Computed values

Ti2C (space group Pnma) was studied in DFT-r2SCAN, where its calculated energy band gap equals 0.0 eV. Within DFT-HSE06, RaBPO5 (space group P3221) is found to have a calculated energy band gap of 7.1 eV. CH4LiO3P (space group P2_1/c, no. 14) was studied in DFT-HSE06, where its calculated energy band gap equals 7.6 eV. Within DFT-HSE06, plutonium tribromide (space group C2/m, no. 12) is found to have a calculated energy band gap of 2.8 eV. Nd2ZrSe5 (space group Pnma) was studied in DFT-HSE06 (remark: 4f levels left out), where its calculated energy band gap equals 1.4 eV. Within DFT-HSE06, Ca2NpP4Pu (space group P2/m, no. 10) is found to have a calculated energy band gap of 0.0 eV. Within DFT-HSE06, O4Rb4Rh (space group I4/m, no. 87) is found to have a calculated energy band gap of 2.5 eV. Au2Hf2Mg (space group P4/mbm, no. 127) was studied in DFT-r2SCAN, where its calculated energy band gap equals 0.0 eV. orthorhombic yttrium orthoferrite was studied in DFT-HSE06, where its calculated energy band gap equals 3.7 eV. As measured, it has a band gap of 2.6 eV (n-type electrode). holmium aluminum borate (space group R32, no. 155) was studied in DFT-r2SCAN (remark: 4f levels left out), where its calculated energy band gap equals 6.3 eV. Within DFT-HSE06, Ag2Pd5Te (space group I4mm, no. 107) is found to have a calculated energy band gap of 0.0 eV. Within DFT-HSE06, CaMnGeO4 (space group Pnma) is found to have a calculated energy band gap of 3.5 eV. Ba3Sb4Sn2 (space group C2/c, no. 15) was studied in DFT-HSE06, where its calculated energy band gap equals 0.6 eV. Zr3V2Ga6 (space group Pmmn) was studied in DFT-r2SCAN, where its calculated energy band gap equals 0.0 eV. Within DFT-HSE06, chalcopyrite-ordered In0.5Ga0.5As is found to have a calculated energy band gap of 0.9 eV. Experimentally, In0.5Ga0.5As (alloy, F-43m) has a band gap of 0.81 eV. thallium chlorate (space group R3m, no. 160) was studied in DFT-HSE06, where its calculated energy band gap equals 5.7 eV. Br6LiTiTl2 (space group C2/m, no. 12) was studied in DFT-HSE06, where its calculated energy band gap equals 2.4 eV. Within r2SCAN+rVV10, Fr5Se5U (space group C2/m, no. 12) is found to have a calculated energy band gap of 1.1 eV. Ge10Li8Sm7 (space group Cmmm, no. 65) was studied in DFT-r2SCAN (remark: 4f levels left out), where its calculated energy band gap equals 0.0 eV. Within DFT-HSE06, CoAm2(SO4)2(TeO3)2 (space group P-1) is found to have a calculated energy band gap of 3.2 eV. Within DFT-r2SCAN, RbErP2O7 (space group P21/c) (remark: 4f levels left out) is found to have a calculated energy band gap of 5.8 eV. Se8TlV5 (space group Cm, no. 8) was studied in DFT-r2SCAN, where its calculated energy band gap equals 0.1 eV. Within DFT-HSE06, Mo4O15Y2 (space group P2_1/c, no. 14) is found to have a calculated energy band gap of 4.8 eV. Experimentally, it has a band gap of 3.5 eV (monoclinic, powder, UV-vis diffuse reflectance). K2TlCrCl8 (space group P2/m) was studied in r2SCAN+U+rVV10, where its calculated energy band gap equals 1.6 eV.